{"compound": "CsK2NbO4", "space_group": "I-4", "method": "GGA-PBEsol", "remark": "without LO-TO splitting", "top zone-centre optical mode [cm-1]": 798}
{"compound": "CuFSrTe", "space_group": "P4/nmm", "system": "-2.4% [100] uniaxial strain", "method": "GGA-PBEsol", "remark": "without LO-TO splitting", "top zone-centre optical mode [cm-1]": 282}
{"compound": "Ga2InPd4Sc", "space_group": "P4/mmm", "method": "HSE", "remark": "without LO-TO splitting", "top zone-centre optical mode [cm-1]": 247}
{"compound": "BiBrS", "space_group": "P21/m", "system": "-1.6% isotropic strain within the (100) plane", "method": "MACE-MPA-0+D3(BJ) (machine-learned potential)", "remark": "without LO-TO splitting", "top zone-centre optical mode [cm-1]": 272, "observed": "BiBrS (Pnma): highest zone-centre phonon 287 cm⁻¹ (at room temperature, by Raman spectroscopy, on crystals)"}
{"compound": "Cl6PbRbSb", "space_group": "P312", "system": "under 1 GPa pressure", "method": "GGA-PBEsol", "remark": "without LO-TO splitting", "top zone-centre optical mode [cm-1]": 248}
{"compound": "CdSSeSn", "space_group": "P-6m2", "system": "using the CdPbSSe cell parameters", "method": "r²SCAN", "remark": "without LO-TO splitting", "top zone-centre optical mode [cm-1]": 219}
{"compound": "CoTa2W2", "space_group": "I4/mmm", "method": "EAM (force field)", "remark": "not the ground state; without LO-TO splitting", "top zone-centre optical mode [cm-1]": 208}
{"compound": "InIr2Y2", "space_group": "Immm", "system": "biaxially strained by +3% in the (100) plane, cell otherwise fixed", "method": "r²SCAN", "remark": "without LO-TO splitting", "top zone-centre optical mode [cm-1]": 162}